Computed values

With r2SCAN+U, we obtain for Sr<sub>4</sub>ZnTiOs<sub>2</sub>O<sub>12</sub> (P-1, #2) a largest atom-resolved magnetic moment of 1.24 μB, a μ<sub>0M</sub> of 0.00 T and an energy change from FM to the most stable non-FM ordering of -77 meV per magnetic atom. Calculations on MgV<sub>4</sub>O<sub>5</sub> (I4/m, #87) with r2SCAN+U yield a largest atom-resolved magnetic moment of 2.18 μB, a μ<sub>0M</sub> of 0.00 T and an energy change from FM to the most stable non-FM ordering of -296 meV per magnetic atom. Calculations on Cr<sub>4</sub>AlGeC<sub>2</sub> (P-6m2, #187) with r2SCAN meta-GGA yield a largest atom-resolved magnetic moment of 1.89 μB and a magnitude of the spin polarisation of the Fermi-level density of states of 39 %. With r2SCAN meta-GGA, we obtain for FeOsCl<sub>8</sub> (C2/c, #15) a largest atom-resolved magnetic moment of 3.95 μB, a μ<sub>0M</sub> of 0.00 T and an energy change from FM to the most stable non-FM ordering of -23 meV per magnetic atom. With r2SCAN meta-GGA, we obtain for Na5FeS4 (I-42m) a largest atom-resolved magnetic moment of 3.73 μB, a μ<sub>0M</sub> of 0.00 T and an energy change from FM to the most stable non-FM ordering of -11 meV per magnetic atom. With r2SCAN+rVV10, we obtain for CrSbS (P2<sub>1</sub>3, #198) a largest atom-resolved magnetic moment of 2.89 μB, a μ<sub>0M</sub> of 0.59 T and an energy change from FM to the most stable non-FM ordering of 39 meV per magnetic atom. With r2SCAN+U+rVV10, we obtain for CoI<sub>6</sub> (I4<sub>1</sub>/a, #88) a largest atom-resolved magnetic moment of 2.55 μB, a μ<sub>0M</sub> of 0.00 T and an energy change from FM to the most stable non-FM ordering of -3.8 meV per magnetic atom. Calculations on CrF2 (P4/nbm) with DFT (PBE) yield a largest atom-resolved magnetic moment of 2.56 μB, a μ<sub>0M</sub> of 0.00 T and an energy change from FM to the most stable non-FM ordering of -227 meV per magnetic atom. In the lab, CrF2 (monoclinic distorted rutile, P21/c) shows an ordered moment of 3.6 μB (for Cr, neutron powder diffraction). Calculations on Li2Mn3Te4 (I-42m) with r2SCAN+rVV10 (remark: the magnetic order is undecided) yield a largest atom-resolved magnetic moment of 4.34 μB, a μ<sub>0M</sub> of 0.00 T and an energy change from FM to the most stable non-FM ordering of -221.9 meV per magnetic atom. Calculations on Rb<sub>2</sub>K<sub>2</sub>IrO<sub>4</sub> (C2/m, #12) with r2SCAN meta-GGA yield a largest atom-resolved magnetic moment of 1.17 μB, a μ<sub>0M</sub> of 0.00 T and an energy change from FM to the most stable non-FM ordering of -3 meV per magnetic atom. Calculations on EuBiO<sub>2</sub>Br<sub>2</sub> (P4mm, #99) with r2SCAN+rVV10 (remark: the magnetic order is undecided) yield a largest atom-resolved magnetic moment of 6.04 μB, a μ<sub>0M</sub> of 0.57 T, a magnitude of the spin polarisation of the Fermi-level density of states of 97 % and an energy change from FM to the most stable non-FM ordering of 1 meV per magnetic atom. With r2SCAN meta-GGA, we obtain for Li<sub>7</sub>Fe<sub>4</sub>S<sub>8</sub> (Cm, #8) a largest atom-resolved magnetic moment of 3.36 μB, a μ<sub>0M</sub> of 0.03 T and an energy change from FM to the most stable non-FM ordering of -95 meV per magnetic atom. Calculations on TlNiF5 (C2/c) with r2SCAN+U yield a largest atom-resolved magnetic moment of 1.72 μB, a μ<sub>0M</sub> of 0.00 T and an energy change from FM to the most stable non-FM ordering of -20 meV per magnetic atom. Calculations on MnFeSe<sub>2</sub> (Pna2<sub>1</sub>, #33) with r2SCAN+rVV10 yield a largest atom-resolved magnetic moment of 4.20 μB, a μ<sub>0M</sub> of 0.12 T and an energy change from FM to the most stable non-FM ordering of -189 meV per magnetic atom. Calculations on U<sub>4</sub>Zn<sub>7</sub>Ga<sub>6</sub> (Im-3m, #229) with DFT (PBE) yield a largest atom-resolved magnetic moment of 2.26 μB, a μ<sub>0M</sub> of 0.00 T, a magnitude of the spin polarisation of the Fermi-level density of states of 0.0 % and an energy change from FM to the most stable non-FM ordering of -79.9 meV per magnetic atom. With r2SCAN+U, we obtain for SrCa<sub>3</sub>MnO<sub>5</sub> (Cm, #8) a largest atom-resolved magnetic moment of 4.32 μB, a μ<sub>0M</sub> of 0.00 T and an energy change from FM to the most stable non-FM ordering of -8 meV per magnetic atom.